DFT results

Q: What does r²SCAN give for hexagonal Cu2 In3 La1 (space group P6/mmm)?
A: The volume is 21.4 Å³/atom.

Task: estimate the r²SCAN result for rhombohedral Hf1 In1 S2 (space group R-3m).
Answer: volume 24.6 Å³/atom

Q: What does r2SCAN+U give for monoclinic Cs1 Np2 O7 (space group Pm)?
A: The volume is 17.4 Å³/atom.

Q: What does r2SCAN+rVV10 give for TlSb5S8 (space group Pc)?
A: The volume is 25.7 Å³/atom.
When it is measured, the volume is 25.42 Å³/atom (diffraction).

Q: What does r²SCAN give for monoclinic I3 Nd1 O9 (space group P2$_{1}$/c)?
A: The volume is 15.5 Å³/atom.

Q: What does r2SCAN+U+rVV10 give for rhombohedral Cl8 Li1 V3 (space group R-3m)?
A: The volume is 21.4 Å³/atom.

Q: What does r²SCAN give for tetragonal Ag2 Ca1 Sc1 (space group P4/mmm)?
A: The volume is 22.3 Å³/atom.

Q: What does r²SCAN give for Y2Rh5AgGe2 (space group P4/mbm)?
A: The volume is 16.9 Å³/atom.

Task: estimate the r²SCAN result for ScNiBN (space group P4/nmm).
Answer: volume 10.0 Å³/atom

Task: estimate the r²SCAN result for Ni4Au (space group I4/m).
Answer: volume 12.0 Å³/atom

Q: What does r²SCAN give for hexagonal Sc3 Ti1 (space group P6$_{3}$/mmc)?
A: The volume is 22.9 Å³/atom.

Q: What does r2SCAN+rVV10 give for rhombohedral Ag6 As1 Cl12 (space group R-3)?
A: The volume is 23.0 Å³/atom.